{"formula": "In5Ga2P5As2", "sg": "R3m", "case": "+1.5% equibiaxial strain in (0001)", "xc": "DFT-HSE06", "theoretical band gap [eV]": 0.84}
{"formula": "Al2ZnGeO6", "sg": "R3", "case": "using the Sc2ZnGeO6 cell parameters", "xc": "HISS+SOC", "theoretical band gap [eV]": 5.58}
{"formula": "MgSn3O4", "sg": "Pmm2", "xc": "r²SCAN+rVV10", "theoretical band gap [eV]": 0.53}
{"formula": "RbTlS", "sg": "P3m1", "xc": "DFT-HSE06", "theoretical band gap [eV]": 2.17}
{"formula": "Be2Zn3S4Se", "sg": "I-4m2", "case": "+2.4% shear strain between [100] and [001]", "xc": "MVS", "theoretical band gap [eV]": 3.59}
{"formula": "Sr3Al2As3P", "sg": "C2", "case": "uniaxial [100] strain of +2.4%", "xc": "r²SCANh", "theoretical band gap [eV]": 1.98}
{"formula": "In4GaNSb4", "sg": "R3m", "xc": "DFT-HSE06", "theoretical band gap [eV]": 0.00}
{"formula": "VTeSe", "sg": "P2/m", "xc": "HSE06+D3(BJ)", "theoretical band gap [eV]": 0.00}
{"formula": "V4InSnC2", "sg": "P-6m2", "xc": "DFT-HSE06", "theoretical band gap [eV]": 0.00}
{"formula": "SrInCuS3", "sg": "Cmcm", "case": "using the SrYCuS3 cell parameters", "xc": "DFT-HSE06", "theoretical band gap [eV]": 1.44}
{"formula": "Na2SnZrSe4", "sg": "P2/m", "xc": "r²SCAN0", "theoretical band gap [eV]": 0.95}
{"formula": "Hf2Pt2Se7Te", "sg": "P3m1", "case": "under 2 GPa", "xc": "HISS+SOC", "remark": "doubtful: so small a gap may close between the k-points", "theoretical band gap [eV]": 0.02}
{"formula": "Ga5P3As2", "sg": "R3m", "case": "using the In5P3As2 cell parameters", "experimental value": "unstrained GaAs0.4P0.6 (alloy, F-43m): band gap = 2.1 eV (300 K)", "xc": "DFT-PBEsol", "theoretical band gap [eV]": 0.00}
{"formula": "TaPt5", "sg": "C2/m", "case": "+3% biaxial strain in the (001) plane, other dimensions held", "xc": "DFT-HSE06", "theoretical band gap [eV]": 0.00}
{"formula": "Si5C", "sg": "P3m1", "case": "+0.8% equibiaxial strain in (0001)", "xc": "DFT-HSE06", "theoretical band gap [eV]": 0.00}
{"formula": "Fr2MoAuI6", "sg": "Fm-3m", "xc": "B1WC", "theoretical band gap [eV]": 0.87}
{"formula": "wurtz-stannite Ag2CdSiS4", "experimental value": "band gap = 2.56 eV (powder, diffuse reflectance)", "xc": "MS-PBEl", "theoretical band gap [eV]": 1.49}
{"formula": "S (sulphur)", "sg": "Cmcm", "experimental value": "S (Fddd): band gap = 2.6 eV (300 K)", "xc": "PBE0", "theoretical band gap [eV]": 2.34}
{"formula": "BaAg2Se2", "sg": "I4/mmm", "xc": "B3LYP", "theoretical band gap [eV]": 1.92}
{"formula": "Sc2YGaN4", "sg": "C2/m", "case": "using the Sc2InGaN4 cell parameters", "xc": "HISS", "theoretical band gap [eV]": 2.13}
{"formula": "Ca2MgTe3", "sg": "Cmcm", "xc": "DFT-r2SCAN", "theoretical band gap [eV]": 2.30}
{"formula": "GaGeSi6", "sg": "R3", "xc": "DFT-HSE06", "theoretical band gap [eV]": 0.00}
{"formula": "CuAgAl2C2O2Cl8", "sg": "P1", "xc": "optB86b-vdW", "theoretical band gap [eV]": 3.57}
{"formula": "Li2Hg2PSb", "sg": "R3m", "case": "-1% uniaxial strain along [1-100]", "xc": "DFT-HSE06", "theoretical band gap [eV]": 0.00}
{"formula": "Hf6CNO", "sg": "P312", "case": "uniaxial [1-100] strain of -1.5%", "xc": "vdW-DF-cx", "theoretical band gap [eV]": 0.00}
{"formula": "Ge2Si3", "sg": "R-3m", "xc": "HSE12s+SOC", "theoretical band gap [eV]": 1.01}
{"formula": "MoN2 (molybdenum dinitride)", "sg": "P-6m2", "xc": "GLLB-SC", "theoretical band gap [eV]": 1.34}
{"formula": "2H-tin(IV) sulfide", "sg": "P-3m1", "case": "-0.8% equibiaxial strain in (10-10)", "experimental value": "unstrained SnS2 (P-3m1): band gap = 2.34 eV (indirect absorption edge at 5-300 K)", "xc": "r²SCAN+rVV10", "theoretical band gap [eV]": 1.68}
{"formula": "CdZn3Se2Te2", "sg": "R3m", "case": "+2.25% strain along [11-20], no Poisson relaxation", "xc": "WC", "theoretical band gap [eV]": 0.00}
{"formula": "Pb2GeSe2Te", "sg": "P3m1", "case": "on the lattice of Pb2SnSe2Te", "xc": "DFT-HSE06", "theoretical band gap [eV]": 1.14}
{"formula": "chalcopyrite cadmium germanium arsenide", "sg": "I-42d", "case": "uniaxial [110] strain of -1.5%", "experimental value": "unstrained CdGeAs2 (I-42d): band gap = 0.53 eV", "xc": "DFT-HSE06", "theoretical band gap [eV]": 0.53}
{"formula": "Rb2LiIrBr6", "sg": "P-3m1", "case": "+1.2% equibiaxial strain in (11-20)", "xc": "DFT-HSE06", "theoretical band gap [eV]": 3.17}